Simulation summary

PBEsol run on hexagonal cesium sodium phosphide Cs₂NaP in P6₃/mmc finished: V/N = 37.9 A^3/atom
HSE06 run on tetragonal Pb₂Mg₂SSe₃ in P4mm, at 3 GPa finished: calculated smallest direct gap = 1.453 eV
r2SCAN run on ZrTa4Mo in Amm2, +1.5% biaxial strain in the (010) plane finished: density of states N(E) averaged over approximately E_F ± 0.2 eV = 1.266 states/eV per atom, elastic strain energy = 5.290 meV/atom, avg. in-plane stress (+ = tension) = 2.923 GPa
HSE06 run on tetragonal Ga₄P₃Sb in I4̄2m finished: calculated VBM–CBM gap = 1.66 eV
r2SCAN run on hexagonal tantalum molybdenum nitride TaMoN₂ in P6̄m2 finished: bulk elastic modulus = 358 GPa
r²SCAN+D3(BJ)-ATM run on monoclinic H₈NC₃Cl in P2₁/c, ε = +2.4% along [010], all other strain components zero finished: directionally averaged hole effective mass (harmonic mean) = 3.124 m_0, elastic strain energy = 0.410 meV/atom, axial stress under uniaxial loading (tensile positive) = 0.527 GPa
PBEsol run on tetragonal Co-Ni compound Co₃Ni₂ in P4/mmm finished: transverse elastic wave velocity in the polycrystal = 3.587 km/s, elastic-constant Debye temperature T_D = 545.2 K
LDA run on tetragonal Fe-Al compound Fe₇Al in I4/mmm finished: E_f = -0.11 eV atom⁻¹
PBEsol run on tetragonal potassium tungsten oxide K₄WO₅ in I4 finished: m_e* = 0.73 m_0
PET-MAD-S 1.6 (machine-learned potential) run on tetragonal Li-Hf-Rh-Zn compound LiHfRh₄Zn₂ in P4/mmm finished: bulk elastic modulus = 168 GPa
r2SCAN run on orthorhombic calcium niobium tin germanide Ca₂Nb₂SnGe in Cmcm finished: V/N = 23.5 A^3/atom
HSE06 run on orthorhombic hafnium tantalum vanadium oxide HfTa₂VO₈ in C222, at 9 GPa finished: calculated VBM–CBM gap = 0.00 eV
r2SCAN run on monoclinic Nb-Au-Ag compound NbAu₆Ag in C2/m, uniaxially strained by -2.4% along [001] finished: maximum distance from Ag to its first-shell neighbors = 2.956 Å, ⟨ε_⊥⟩ = 1.047 %
PET-OMat-S (machine-learned potential) run on orthorhombic Ba-Cu-Zn compound BaCuZn₂ in Cmcm, under biaxial strain of +2% in the (100) plane finished: V/N = 23.8 A^3/atom
HSE06 run on hexagonal indium scandium nitride InScN₂ in P6̄m2 finished: V/N = 14.0 A^3/atom
PBE0 run on monoclinic AcLaTl₂Te₃Se in C2/m, under biaxial strain of -1% in the (001) plane finished: calculated VBM–CBM gap = 2.42 eV
MGGAC run on trigonal Pr₂O₂S in P3̄m1, under biaxial strain of +1% in the (112̄0) plane finished: net magnetic moment μ = 0.80 Bohr magnetons per atom
PBEsol run on Rh7Cd in Fm-3m (remark: without LO-TO splitting) finished: top zone-centre optical mode = 259 cm⁻¹
MACE-MPA-0 (machine-learned potential) run on tetragonal strontium gallium aluminum selenide SrGaAlSe₄ in P4/nbm finished: stiffness matrix element C44 = 19.27 GPa, ν (Hill average) = 0.248, v_L (polycrystal) = 3.629 km/s, transverse elastic wave velocity in the polycrystal = 2.101 km/s, elastic-constant Debye temperature T_D = 229.1 K
HISS run on monoclinic Zr₂NiGeSi in C2/m, under biaxial strain of +2.4% in the (001) plane, other dimensions fixed finished: density of states N(E) averaged over approximately E_F ± 0.2 eV = 0.397 states/eV per atom
r2SCAN run on trigonal Ga₂Sb₄N₃P₃ in P3m1 finished: density of states N(E) averaged over approximately E_F ± 0.4 eV = 0.348 states/eV per atom
PBEsol run on Ti3Ru2Al in P4/mmm finished: calculated VBM–CBM gap = 0.00 eV
r2SCAN run on cubic mercury cadmium sulfide Hg₃CdS₄ in P4̄3m finished: onset of the high-absorption region (α ≥ 10/μm) = 1.962 eV, spectral reflectance at 589 nm = 24.60 %, refractive index at 589 nm = 2.850, imaginary part of the refractive index at 589 nm = 0.545, refractive index at 193 nm = 2.051, imaginary part of the refractive index at 193 nm = 1.626
r2SCAN run on Zr3Pt2NiSi3 in P3m1 finished: bulk elastic modulus = 162 GPa
TASK run on rhombohedral LuZn₂SbO₆ in R3 finished: m_e* = 0.35 m_0
r2SCAN run on hexagonal Al in P6/mmm finished: V/N = 18.3 A^3/atom; vs expt.: Al (Fm-3m): volume 16.41 Å³/atom (diffraction)
r2SCAN run on cubic Y₃GeC in Pm3̄m, same cell size and shape as Y₃SnC finished: density of states N(E) averaged over approximately E_F ± 0.2 eV = 0.453 states/eV per atom
PBEsol+SOC run on rhombohedral cesium rhodium sulfide CsRhS₂ in R3m finished: directionally averaged hole effective mass (harmonic mean) = 1.286 m_0
HSE06 run on monoclinic Cu-Pd-Sn compound Cu₄PdSn in C2 finished: calculated VBM–CBM gap = 0.00 eV
HSE06 run on orthorhombic lead copper oxide PbCu₂O₃ in Cmmm, same cell size and shape as CaCu₂O₃ finished: density of states N(E) averaged over approximately E_F ± 0.2 eV = 0.224 states/eV per atom
LAK run on HfZr5N5 in C2/m finished: calculated VBM–CBM gap = 0.00 eV
MS0 run on hexagonal sodium tantalum vanadium sulfide Na₂TaVS₄ in P6̄m2 finished: V/N = 17.0 A^3/atom